With DFT-PBEsol, we obtain for monoclinic Cd2Zn6S7Se (space group Cm, monoclinic) a formation energy of -0.7 eV/atom.
Calculations on trigonal InGaAs2 (space group P3m1, trigonal) (biaxial ε_∥ = -1%, (10-10) plane) with PET-OMat-S (machine-learned potential) yield a mean atomic volume of 26 Å³/atom.
Calculations on tetragonal TaO2H (space group P4/mmm, tetragonal) with HSE06@PBE yield a computed smallest direct gap of 2.788 eV.
With CHGNet 0.3.0 (machine-learned potential), we obtain for orthorhombic Ni2InSb (space group Pmn21, orthorhombic) (uniaxial [001] strain of -3%) a mean atomic volume of 17 Å³/atom.
Calculations on monoclinic Nb2AsP (space group Pc, monoclinic) with DFT-PBE yield a mean atomic volume of 17 Å³/atom.
Calculations on rock-salt ScSb (space group Fm-3m) with DFT-PBE yield a bulk modulus of 66 GPa. Experiment gives ScSb (Fm-3m) a bulk modulus of 58 GPa (powder, synchrotron X-ray diffraction under pressure).
With DFT-PBE, we obtain for HfGe2SiO8 (space group Pmmm) (+1.5% uniaxial strain along [001]) a computed band-gap energy of 1.6 eV.
Calculations on hexagonal TiCoSi (space group P-62m, hexagonal) (uniaxial [1-100] strain of -1%) with DFT-PBEsol yield a DOS within ~0.2 eV of E_F of 0.702 states/eV per atom, a strain energy E_s of 1.010 meV atom⁻¹ and a tension-positive uniaxial stress of -2.603 GPa.
Calculations on tetragonal Be2RuPt (space group P4/mmm, tetragonal) (at 4 gigapascals) with DFT-PBE yield a DOS within ~0.2 eV of E_F of 0.580 states/eV per atom and an avg. Fermi velocity v_F of 5.046 10⁵ m/s.
Calculations on In2AlP2As (space group P3m1) with r2SCAN+D4 yield a formation energy of -0.4 eV/atom.
Calculations on Cs2CdSe2O6 (space group R-3m) (+1.5% biaxial strain in the (10-10) plane, other dimensions held) with HSE06@PBE yield a computed smallest direct gap of 5.606 eV.
With PET-MAD-S 1.6 (machine-learned potential), we obtain for NaCl-type CaTe (uniaxial [001] strain of +2%) (remark: without LO-TO splitting) a top zone-centre optical mode of 162 1/cm.
Calculations on tetragonal YScN2 (space group P4/mmm, tetragonal) with rev-vdW-DF2 yield a mean atomic volume of 13 Å³/atom.
With DFT (LDA), we obtain for tetragonal ScGeSe2I (space group I-4m2, tetragonal) an electron effective mass of 0.20 m_e.
Calculations on monoclinic Ni2GeSi (space group P21/m, monoclinic) with DFT-r2SCAN yield a DOS within ~0.2 eV of E_F of 0.270 states/eV per atom.
Calculations on rhombohedral Sr4SSe3 (space group R-3m, rhombohedral) (uniaxial [11-20] strain of +0.5%) with DFT-PBE yield a mean atomic volume of 30 Å³/atom.
Calculations on rhombohedral Co3In2S2 (space group R-3m, rhombohedral) (+2.25% [0001]/[11-20] shear strain) with DFT-PBEsol yield a computed band-gap energy of 0.0 eV. Experimentally, unstrained Co3In2S2 (R-3m) has a band gap of 0 eV (a metal, no gap).
With DFT-HSE06, we obtain for CsMnI3 (space group P63/mmc) (+2% biaxial strain in the (0001) plane) a net magnetic moment μ of 0.0 Bohr magnetons per atom.
With DFT-PBE, we obtain for A15 V3Al a formation energy of -0.1 eV/atom.
With rSCAN, we obtain for VNbO4 (space group P-421m) (spins ferromagnetic) (remark: doubtful: it includes the strain energy of another functional's geometry) a formation energy of -2.9 eV/atom.
Calculations on trigonal Al2PAs (space group P3m1, trigonal) (+2.4% [1-100]/[0001] shear strain) with mBJ yield a computed smallest direct gap of 2.630 eV.
With r2SCAN+D4, we obtain for tetragonal Cd5Se4Te (space group I-4m2, tetragonal) (remark: doubtful: it includes the strain energy of another functional's geometry) a formation energy of -0.7 eV/atom.
With PBE+D3(BJ), we obtain for monoclinic Pt4SSe4Te3 (space group Pm, monoclinic) a formation energy of -0.4 eV/atom.
Calculations on cubic K2AgSbCl6 (at 1 gigapascals) with DFT-PBEsol (remark: without LO-TO splitting) yield a top zone-centre optical mode of 298 1/cm.